Q: What does r²SCAN give for ZrSnGeSi3N8 (R3m) (-1.2% uniaxial strain along [0001])?
A: The a is 5.842 Å, the lattice parameter c is 14.54 Å, the mass density is 5.551 g cm⁻³, the mean nearest-neighbour distance is 1.909 Å, the shortest Ge–X distance (X in the first shell) is 1.873 Å and the maximum distance from Ge to its first-shell neighbors is 1.873 Å.

Q: What does GGA-PBEsol give for hexagonal chromium monosulfide (CrS) (P63/mmc)?
A: The a is 3.294 Å, the lattice parameter c is 5.660 Å, the mass density is 5.247 g cm⁻³ and the mean nearest-neighbour distance is 2.371 Å.
Measurements on CrS (P63/mmc) find a = 3.448, c = 5.754 Å (diffraction) and a density of 4.85 g/cm³ (hexagonal).

Task: estimate the GGA-PBE result for ZrTiV2Co4Si4 (Pm) (+2% biaxial strain in the (001) plane).
Answer: a 6.258 Å, unit-cell parameter b 3.733 Å, lattice parameter c 6.838 Å, mass density 6.124 g cm⁻³, mean nearest-neighbour distance 2.390 Å and shortest Si–X distance (X in the first shell) 2.267 Å

Q: What does r²SCAN give for tetragonal potassium cobalt trifluoride (KCoF3) (P4/mmm) (external pressure of 1.5 GPa)?
A: The a is 3.998 Å, the lattice parameter c is 4.038 Å, the mass density is 3.989 g cm⁻³ and the mean nearest-neighbour distance is 2.169 Å.
As measured, KCoF3 (perovskite, Pm-3m) at ambient pressure has a density of 3.82 g/cm³.

Task: estimate the GGA-PBEsol result for trigonal Zn2MgO3 (P3m1).
Answer: a 3.254 Å, lattice parameter c 15.52 Å, mass density 4.737 g cm⁻³, mean nearest-neighbour distance 1.973 Å, shortest O–X distance (X in the first shell) 1.961 Å and maximum distance from O to its first-shell neighbors 1.989 Å

Task: estimate the rev-vdW-DF2 result for W3MoSe4Te4 (Pm) (-1.2% uniaxial strain along [100]).
Answer: a 5.831 Å, unit-cell parameter b 3.427 Å, lattice parameter c 13.84 Å, mass density 8.854 g cm⁻³, mean nearest-neighbour distance 2.600 Å and shortest Se–X distance (X in the first shell) 2.533 Å

Q: What does rev-vdW-DF2 give for triclinic lead(II) oxalate (PbC2O4) (P-1) (under biaxial strain of -0.5% in the (001) plane)?
A: The a is 5.508 Å, the unit-cell parameter b is 5.641 Å, the lattice parameter c is 6.873 Å, the mass density is 5.343 g cm⁻³, the mean nearest-neighbour distance is 1.440 Å and the shortest C–X distance (X in the first shell) is 1.259 Å.

Task: estimate the GGA-PBEsol result for trigonal PdCo (P3m1).
Answer: a 2.645 Å, lattice parameter c 16.79 Å, mass density 10.80 g cm⁻³, mean nearest-neighbour distance 2.538 Å, shortest Pd–X distance (X in the first shell) 2.575 Å and maximum distance from Pd to its first-shell neighbors 2.817 Å

Task: estimate the GGA-PBE result for Fe3Co2Ni (P4/mmm).
Answer: a 2.866 Å, lattice parameter c 8.406 Å, mass density 8.276 g cm⁻³, mean nearest-neighbour distance 2.457 Å, shortest Co–X distance (X in the first shell) 2.451 Å and maximum distance from Co to its first-shell neighbors 2.866 Å

Q: What does GGA-PBEsol give for tetragonal tantalum metal (P42/mnm)?
A: The a is 10.13 Å, the lattice parameter c is 5.286 Å, the mass density is 16.63 g cm⁻³, the mean nearest-neighbour distance is 2.705 Å and the min. NN distance for Ta is 2.635 Å.
In the lab, Ta (P42/mnm) shows a = 10.194, c = 5.313 Å (β) and a density of 16.326 g/cm³ (β).

Task: estimate the r²SCAN result for tetragonal IrLaSi3 (I4mm).
Answer: a 4.287 Å, lattice parameter c 9.872 Å, mass density 7.603 g cm⁻³, mean nearest-neighbour distance 2.541 Å, shortest Si–X distance (X in the first shell) 2.386 Å and maximum distance from Si to its first-shell neighbors 2.610 Å
Experiment gives it a = 4.282, c = 9.839 Å.

Q: What does r²SCAN give for gamma-titanium monoaluminide (P4/mmm)?
A: The a is 2.814 Å, the lattice parameter c is 4.054 Å, the mass density is 3.871 g cm⁻³ and the mean nearest-neighbour distance is 2.814 Å.
Experimentally, TiAl (tetragonal P4/mmm) has a = 2.826, c = 4.074 Å (phase in multiphase Dy-doped Ti-Al alloy, XRD Rietveld refinement). Experimentally, TiAl (γ, P4/mmm) has a density of 3.83 g/cm³.